Simulation summary

Task: estimate the DFT (r2SCAN) result for Ge substituting for Al in AlBN2 [P3m1] (1 in 9) (remark: doubtful: it includes the strain energy of another functional's geometry).
Answer: substitution energy 5.85 eV

Task: estimate the DFT-PBEsol result for Y2Al4InGaN8 [C2/m].
Answer: formation energy -1.00 eV per atom

In experiments on AgCl (Fm-3m), the ionisation energy is 6 eV (photoemission threshold).
Task: estimate the TPSS result for a B1 AgCl(001) slab (film 10.9 angstroms in thickness).
Answer: ionization energy 5.49 eV

Q: What does DFT (LDA) give for an ordered W$_{0.2}$Mo$_{0.8}$(110) slab [I4/m, #87] (film 9.9 angstroms in thickness)?
A: The work function is 4.17 eV.

Experimentally, LaTe (Fm-3m) has a volume of 33.11 Å³/atom (diffraction).
Q: What does DFT-PBE give for B1 LaTe?
A: The volume is 34.1 Å³ per atom.

Task: estimate the hybrid DFT (HSE06) result for the (100) surface of Pb2SnSe2Te [Imm2] (8.7 Å film).
Answer: calculated smallest direct gap 1.091 eV

Task: estimate the rev-vdW-DF2 result for a neutral vacant Te site (3-fold site) in MnBi$_{2}$Te$_{4}$ [R$\bar{3}$m, #166] (28-atom supercell at +3% (0001) epitaxial strain).
Answer: mean outward shift of the defect site's first shell of neighbours -0.199 Å and largest shift of a host atom 0.425 Å

Q: What does DFT (LDA) give for the (10-10) surface of Ge3Si [P63mc] (13.6 Å film, hydrogen-capped)?
A: The distance between the film's outermost nuclei other than H is 12.45 Å and the shortest distance between two atoms other than H is 2.371 Å.

Q: What does DFT (r2SCAN) give for Sb replacing Te in altaite (PbTe) (1 in every 16 substituted) (remark: doubtful)?
A: The substitution energy is 1.42 eV.

Task: estimate the PET-MAD-S 1.6 (machine-learned potential) result for a Rb$_{2}$SbBr$_{6}$(111) slab [Fm$\bar{3}$m, #225] (film 12.3 angstroms in thickness).
Answer: surface energy 0.09 J/m²

Task: estimate the DFT (r2SCAN) result for a tetragonal LiInO$_{2}$(100) slab (film 4.3 angstroms in thickness).
Answer: surface energy 0.89 J/m²

Q: What does DFT-PBEsol give for a neutral Ga-on-Al antisite in Ga3AlO6 [Cm] (40-atom cell)?
A: The mean outward shift of the defect site's first shell of neighbours is 0.059 Å and the largest shift of a host atom is 0.078 Å.